{"compound": "Na₆CrS₄", "space_group": "P6₃mc, No. 186", "system": "↑↓↑↓ spin stacking of (0001) planes", "method": "r²SCAN", "net magnetic moment [μB/atom]": 0.00}
{"compound": "PtGe", "space_group": "P63/mmc", "method": "r²SCAN", "elastic constant C13 [GPa]": 113.1, "elastic constant C33 [GPa]": 359.5, "elastic constant C44 [GPa]": 56.81, "Poisson's ratio (Hill average)": 0.361, "longitudinal speed of sound in a polycrystal [km/s]": 4.271, "transverse speed of sound in a polycrystal [km/s]": 1.989}
{"compound": "MgCdHg2Se4", "space_group": "P3m1", "system": "P3m1 order with 10% unlike pairs", "method": "PET-OMat-S (machine-learned potential)", "formation energy [eV/atom]": -0.56}
{"compound": "KFeF₆", "space_group": "R-3, No. 148", "method": "vdW-DF-cx", "remark": "doubtful", "hole mass (harmonic mean over directions) [m_e]": 4.726}
{"compound": "LiAuH₂S₂", "space_group": "Pm, No. 6", "system": "under 3 GPa pressure", "method": "r²SCAN", "mean electron effective mass [m_e]": 0.26}
{"compound": "cubic perovskite ScRh₃B", "method": "r²SCAN", "density of states within about 0.2 eV of the Fermi level [states/eV per atom]": 0.619}
{"compound": "Sr₃In₂O₆", "space_group": "I4/mmm, No. 139", "system": "biaxial ε_∥ = -1.5%, (001) plane", "method": "r²SCAN", "lattice constant a [Å]": 4.064, "lattice constant c [Å]": 20.66, "density [g/cm³]": 5.727, "mean distance to the nearest neighbour [Å]": 2.182, "shortest distance from O to its first shell of neighbours [Å]": 2.078, "longest distance from O to its first shell of neighbours [Å]": 2.080}
{"compound": "ZrS2I2", "space_group": "P-1", "system": "+1% biaxial strain in the (001) plane", "method": "DFT-LDA", "computed band gap [eV]": 1.10}
{"compound": "GeHfO₃", "space_group": "Pm-3m, No. 221", "method": "AM05", "onset of strong absorption (10 per μm) [eV]": 2.554, "reflectance at 589 nm [%]": 29.88, "refractive index at 589 nm": 3.386, "extinction coefficient at 589 nm": 0.279, "refractive index at 193 nm": 1.395, "extinction coefficient at 193 nm": 1.546}
{"compound": "CrRh3", "space_group": "Pm-3m", "system": "+3.6% uniaxial strain along [111]", "method": "GGA-PBEsol", "density of states within about 0.2 eV of the Fermi level [states/eV per atom]": 0.961, "mean Fermi velocity [10⁵ m/s]": 4.706, "spin polarisation near the Fermi level [%]": 37.99, "largest spin moment on one atom [μB]": 1.772, "energy relative to the unstrained cell [meV/atom]": 25.29, "uniaxial stress, positive in tension [GPa]": 16.81}
{"compound": "C₅H₁₁NO₂", "space_group": "P2₁/c, No. 14", "system": "under 2 GPa pressure", "method": "rVV10", "volume [Å³/atom]": 7.3, "experiment": "C5H11NO2 (P21/c) at ambient pressure: volume = 8.79 Å³/atom (100 K, diffraction)"}
{"compound": "potassium hexafluoroaluminate", "space_group": "Fm-3m, No. 225", "system": "initial space group: Fm-3m", "method": "SOGGA", "computed band gap [eV]": 6.43}